Computed values

Calculations on PNS (P32) with r²SCAN (remark: without LO-TO splitting) yield a highest zone-center phonon frequency of 1210 cm-1.
Calculations on CaZn3O4 (R-3m) with HLE16 yield a mean electronic relative permittivity of 3.864 and a long-wavelength refractive index (mean over directions) of 1.966.
With r²SCAN, we obtain for cesium magnesium hydride (Cs2MgH4) (I4/mmm, #139) (remark: without LO-TO splitting) a highest zone-center phonon frequency of 1051 cm-1.
Calculations on CrMn2Ni (Fm-3m) with AM05 (remark: doubtful) yield a net magnetic moment of 1.24 μB/atom.
With PET-OMAD-S (machine-learned potential), we obtain for Na3Sr3P2Sb (P-62m, #189) a lowest optical phonon at the zone centre (negative if imaginary) of 74.91 cm⁻¹, a mean lattice thermal conductivity at 300 K of 1.504 W/(m K), a lattice thermal conductivity across the c axis at 300 K of 1.467 W/(m K), a lattice thermal conductivity along the c axis at 300 K of 1.577 W/(m K) and a mean lattice thermal conductivity at 300 K with a single isotope of each element of 1.506 W/(m K).
Calculations on YHBr2 (P6_3/mmc, #194) with HSE06+D3 yield a lowest optical phonon at the zone centre (negative if imaginary) of 14.28 cm⁻¹.
Calculations on cadmium(II) telluride (uniaxial [110] strain of +0.8%) with PBEsol+D3 (remark: without LO-TO splitting) yield a highest zone-center phonon frequency of 158 cm-1. In experiments on unstrained CdTe (F-43m), the highest zone-centre phonon is 141 cm⁻¹ (Raman scattering).
Calculations on SrAg2GeP (I4mm, #107) with r²SCAN yield a phonon-limited resistivity at 300 K of 16.2 μΩ cm.